Simulation summary

With G0W0@r²SCAN (with r²SCAN's spin-orbit coupling added), we obtain for CaHSeI in P3m1 a smallest direct bandgap in single-shot GW (G₀W₀) with spin–orbit effects of 5.84 eV and a calculated difference between the direct and fundamental band gaps (G0W0+SOC) of 0.11 eV.
With r²SCAN, we obtain for TiCrRh₂ in Fm-3m, no. 225 a highest magnetic moment on any atom of 3.17 μB, a saturation magnetization of 0.83 T, a magnitude of the spin polarisation P at the Fermi energy of 67 % and an energetic preference for ferromagnetism over the lowest-lying alternative ordering of 60 meV per magnetic atom.
With r²SCAN+rVV10, we obtain for Hg(CN)₂ in I-42d, no. 122 a static εr of 7.9.
With r²SCAN, we obtain for TeOF₂ in P4₁, no. 76 a density ρ of 4.90 g/cc, a decomposition energy (negative if stable) of -8 meV per atom and a cohesive energy (E_coh) of 3.54 eV per atom.
With r²SCAN, we obtain for lanthanum monoiodide (LaI) in P6₃/mmc, no. 194 a formation energy of -1.26 eV per atom.
Calculations on Y₂FeH₆ in Fm-3m, no. 225 with r²SCAN yield a net magnetization of 0.22 Bohr magnetons per atom.
Calculations on Li₂ZrSi₂ in I4/mmm, no. 139 with GGA-PBE yield a formation energy of -0.41 eV per atom.
Calculations on Li2LaAl4 in R-3m with r²SCAN yield a density ρ of 3.06 g/cc, a cohesive energy (E_coh) of 3.38 eV per atom and a density of states at the Fermi level of 0.249 per eV per atom.
Calculations on Th₃GeC in Pm-3m, no. 221 with r²SCAN yield a volume per atom of 25.0 Å³ per atom.
With r²SCAN+rVV10, we obtain for PdPtGe2Se2 in P21 (remark: without LO-TO splitting) a highest optical phonon frequency at Γ of 246 cm-1.
Calculations on Ti₂TaPd in P4/mmm, no. 123 with r²SCAN yield a formation energy of -0.32 eV per atom.
Calculations on α-cristobalite silica with r²SCAN+rVV10 yield a highest Γ-point phonon frequency without LO–TO splitting of 1181 cm-1, a Raman shift of the strongest line from 120 to 400 cm⁻¹ of 244 cm-1, an absolute Raman efficiency of the dominant line in the 120–400 cm⁻¹ window of 23.1 10⁻⁹ per cm and steradian, a total Raman scattering efficiency in the 120–400 cm⁻¹ range (excluding LO modes) of 31.2 10⁻⁹ per cm and steradian and an integrated intensity of the strongest Raman peak between 120 and 400 cm⁻¹ relative to the whole spectrum of 31 %. When it is measured, the highest zone-centre phonon is 1196 cm⁻¹ (powder, infrared spectroscopy).
With r²SCAN, we obtain for BeAl2S4 in I-42m an ε∞ of 4.66, a min. optical phonon freq. (Γ point) of 163 cm-1, a highest Γ-point phonon frequency including LO–TO splitting of 586 cm-1 and an average frequency of the IR-active modes of 301 cm-1.
With r²SCAN+rVV10, we obtain for Ir₆Sn₅B₂ in P-62m, no. 189 a formation energy of -0.31 eV per atom.
Calculations on LiMgAgHg in F-43m with r²SCAN yield a density ρ of 7.87 g/cc, a decomposition energy (negative if stable) of 37 meV per atom, a cohesive energy (E_coh) of 1.91 eV per atom and a density of states at the Fermi level of 0.28 per eV per atom.
With r²SCAN, we obtain for ScRh₄Ir in C2/m, no. 12 a formation energy of -0.44 eV per atom.